{"formula": "wurtzite SiC", "case": "(10-10)-oriented surface, 13.3 Å film with H-terminated surfaces", "lab value": "bulk SiC (2H, P63mc): band gap = 3.2 eV", "xc": "HSE06@PBE", "theoretical E_gap [eV]": 3.58}
{"formula": "hexagonal Sc2Al", "sg": "#194", "case": "(11-20)-oriented surface, 4.9 Å slab", "xc": "rev-vdW-DF2", "theoretical E_gap [eV]": 0.00}
{"formula": "W", "case": "(110) thin film, roughly 11 Å in thickness, outermost W sites occupied by Mo", "xc": "DFT-PBE", "theoretical E_gap [eV]": 0.00}
{"formula": "cubic Zn4HfSnO8", "sg": "#216", "xc": "DFT-r2SCAN", "theoretical E_gap [eV]": 1.63}
{"formula": "trigonal MgCd2O3", "sg": "#156", "xc": "DFT-HSE06", "theoretical E_gap [eV]": 1.61}
{"formula": "In4P3As", "sg": "Cm", "xc": "HSE06@PBE", "theoretical E_gap [eV]": 1.02}
{"formula": "InGaAlP3", "sg": "Cm", "xc": "DFT-PBE", "theoretical E_gap [eV]": 1.48}
{"formula": "cubic ZnTe", "case": "(110)-oriented surface, 19.7 Å slab", "lab value": "bulk ZnTe (F-43m): band gap = 2.3 eV (300 K)", "xc": "HSE06@PBE", "theoretical E_gap [eV]": 2.19}
{"formula": "MoB-type WB", "case": "(110)-oriented surface, 6.7 Å slab", "lab value": "bulk WB (I41/amd): band gap = 0 eV (a metal, no gap)", "xc": "DFT-r2SCAN", "theoretical E_gap [eV]": 0.00}
{"formula": "rhombohedral MgZnGe2O6", "sg": "#146", "xc": "HSEsol", "theoretical E_gap [eV]": 4.50}
{"formula": "tetragonal Hg2MgS2Se", "sg": "#119", "case": "(100)-oriented surface, 4.2 Å slab", "xc": "HSE03", "theoretical E_gap [eV]": 2.16}
{"formula": "orthorhombic TiSi", "sg": "#65", "case": "(010)-oriented surface, 4.1 Å slab", "lab value": "bulk TiSi (Pnma): band gap = 0 eV (metallic, no gap)", "xc": "DFT-r2SCAN", "theoretical E_gap [eV]": 0.00}
{"formula": "orthorhombic In3P2As", "sg": "#44", "case": "(010)-oriented surface, 6.3 Å slab", "xc": "HSE06@PBE", "theoretical E_gap [eV]": 1.04}
{"formula": "hexagonal Al2CO", "sg": "#187", "case": "(11-20)-oriented surface, 5.2 Å slab", "xc": "HSE06@PBE", "theoretical E_gap [eV]": 2.63}
{"formula": "CsAgF3", "sg": "I4/mcm", "xc": "DFT-r2SCAN", "theoretical E_gap [eV]": 0.00}
{"formula": "L11 NiCu", "case": "(11-20)-oriented surface, 3.7 Å slab", "xc": "DFT-r2SCAN", "theoretical E_gap [eV]": 0.00}
{"formula": "YNbO4", "sg": "P2/c", "case": "(001) surface, 10.5 Å film", "lab value": "bulk YNbO4 (C2/c): band gap = 4.1 eV", "xc": "PBE0@PBE", "theoretical E_gap [eV]": 6.26}
{"formula": "cubic SnPb3Te4", "sg": "#221", "xc": "DFT-HSE06", "theoretical E_gap [eV]": 0.54}
{"formula": "rhombohedral Ga4AlIn3Sb8", "sg": "#160", "xc": "DFT-HSE06", "theoretical E_gap [eV]": 0.57}
{"formula": "rhombohedral Hg3Zn2SeTe4", "sg": "#160", "case": "(11-20)-oriented surface, 6.6 Å slab", "xc": "r2SCAN+D4", "theoretical E_gap [eV]": 1.43}
{"formula": "monoclinic Al3GaO6", "sg": "#8", "lab value": "Al3GaO6 (alloy, R-3c): band gap = 7.88 eV (film, XPS energy-loss onset)", "xc": "HSE06@PBE", "theoretical E_gap [eV]": 5.64}
{"formula": "beta-InSe", "sg": "#194", "case": "2D form, 2-layer", "lab value": "bulk InSe (P63/mmc): band gap = 1.28 eV", "xc": "DFT (LDA)", "theoretical E_gap [eV]": 0.88}
{"formula": "corundum-type In2O3", "sg": "#167", "lab value": "optical gap = 3.7 eV (corundum (α))", "xc": "PBEsol+D3(BJ)", "theoretical E_gap [eV]": 1.15}
{"formula": "zinc blende SiGe", "case": "(110)-oriented surface, 13.7 Å film with H-terminated surfaces", "lab value": "Si0.5Ge0.5 (alloy, amorphous): optical gap = 1.43 eV (film, hydrogenated a-Si,Ge:H, about 50 at.% Ge, magnetron sputtered, Tauc plot)", "xc": "rSCAN", "theoretical E_gap [eV]": 1.14}
{"formula": "cubic EuB6", "sg": "#221", "case": "(110)-oriented surface, 5.8 Å slab", "xc": "DFT-PBEsol", "theoretical E_gap [eV]": 0.00}
{"formula": "rhombohedral GaAlSbBi", "sg": "#160", "case": "(11-20)-oriented surface, 6.7 Å slab", "xc": "DFT-PBE", "theoretical E_gap [eV]": 0.00}
{"formula": "orthorhombic Ga2AlAs3", "sg": "#44", "case": "(010)-oriented surface, 18.1 Å slab", "xc": "PBE0@PBE", "theoretical E_gap [eV]": 2.18}
{"formula": "ilmenite CdSnO3", "sg": "R-3", "lab value": "band gap = 3.07 eV (ilmenite)", "xc": "DFT (LDA)", "theoretical E_gap [eV]": 0.80}
{"formula": "LiAg2Ge", "sg": "Fm-3m", "case": "(110) surface, 11.4 Å film", "xc": "DFT-PBEsol", "theoretical E_gap [eV]": 0.00}
{"formula": "BaMn2P2", "sg": "I4/mmm", "case": "(101) surface, 3.6 Å film", "xc": "vdW-DF-C09", "theoretical E_gap [eV]": 0.00}
{"formula": "tetragonal MgZnO2", "sg": "#115", "lab value": "MgZnO2 (alloy, P63mc): band gap = 4.5 eV (film)", "xc": "PBE0@PBE", "theoretical E_gap [eV]": 4.49}
{"formula": "tetragonal Hf2SnSiO8", "sg": "#119", "xc": "HSE06@PBE", "theoretical E_gap [eV]": 5.13}